HSE06 gives Sc₃RuAg₂ in P4/mmm, tetragonal (under uniaxial strain of +2% in the [001] direction) (remark: without LO-TO splitting) a top optical phonon of 300 cm⁻¹. PBEsol predicts that In₃AlAs₄ in R3m, rhombohedral (under uniaxial strain of +2.4% in the [112̄0] direction) (remark: without LO-TO splitting) has a top optical phonon of 348 cm⁻¹. r2SCAN predicts that CrB₂ in R3̄m, rhombohedral (remark: without LO-TO splitting) has a top optical phonon of 1050 cm⁻¹. PBEsol predicts that gamma-Mg₂GeO₄ (remark: without LO-TO splitting) has a top optical phonon of 743 cm⁻¹. As measured, it has a highest zone-centre phonon of 777 cm⁻¹ (powder, Raman). PBEsol predicts that Sn₂Ge₃SiN₈ in R3m, rhombohedral (under uniaxial strain of +0.75% in the [0001] direction) (remark: without LO-TO splitting) has a top optical phonon of 868 cm⁻¹. HSE06 gives NiAs-type ScTe in P63/mmc (+2% biaxial strain in the (11-20) plane, other dimensions held) (remark: without LO-TO splitting) a top optical phonon of 198 cm⁻¹. PBEsol gives Mg3Zn3Se4Te2 in P3m1 (remark: without LO-TO splitting) a top optical phonon of 306 cm⁻¹. PET-MAD-S 1.6 (machine-learned potential) gives AuCuIn₄ in P4/mmm, tetragonal (+1% biaxial strain parallel to (110)) (remark: without LO-TO splitting) a top optical phonon of 152 cm⁻¹. PET-OMat-S (machine-learned potential) predicts that Hf₂MnVPt₄ in Cmmm, orthorhombic (remark: without LO-TO splitting) has a top optical phonon of 217 cm⁻¹. PET-OMAD-S (machine-learned potential) predicts that PtCu₃ in Cmmm, orthorhombic (remark: without LO-TO splitting) has a top optical phonon of 255 cm⁻¹. r2SCAN predicts that Ru₂Ga₃ in I4/mmm, tetragonal (under uniaxial strain of +0.75% in the [100] direction) (remark: without LO-TO splitting) has a top optical phonon of 241 cm⁻¹. r2SCAN predicts that YCu2Al3 in P6/mmm (remark: without LO-TO splitting) has a top optical phonon of 473 cm⁻¹.